Calculated properties

Na2LiAs2 (C2/m)
functional: r2SCAN
formation energy per atom: -0.56 eV per atom

C14H17NO6S (P-1, #2)
functional: r2SCAN+rVV10
electron effective mass m*: 4.60 mₑ

Mg4IrBi (C2/c, #15)
functional: r2SCAN
reflectivity (450 nm): 46 %
reflectivity (550 nm): 44 %
reflectivity (633 nm): 46 %
reflectivity (650 nm): 47 %

Sc5Sb4S (I4/mmm, #139)
functional: r2SCAN
B0: 73 GPa

LiAg2IBr2 (Cmc2_1, #36)
functional: r2SCAN+rVV10
dNN(Li–Br): 2.48 Å
dNN(Ag–Br): 2.68 Å
dNN(Li–I): 2.74 Å

Ta3S4 (P6_3/m, #176)
functional: HSE06
calculated electronic band gap Eg with SOC included: 0.00 eV

Rb2MnCl2F2 (I4/mmm, #139)
functional: r2SCAN+U
magnetic moment: 0.00 μB/atom

tellurium dioxide (C2/c, #15)
functional: HSE06
calculated smallest direct gap: 4.79 eV
calculated electronic band gap Eg with SOC included: 3.72 eV
calculated spin-orbit-corrected direct band-gap energy: 4.75 eV
lab value: TeO2 (P41212): band gap 3.58 eV (powder, 295 K, diffuse reflectance); TeO2 (alpha-TeO2 (paratellurite), P41212): smallest direct gap 3.79 eV (powder, diffuse reflectance spectroscopy)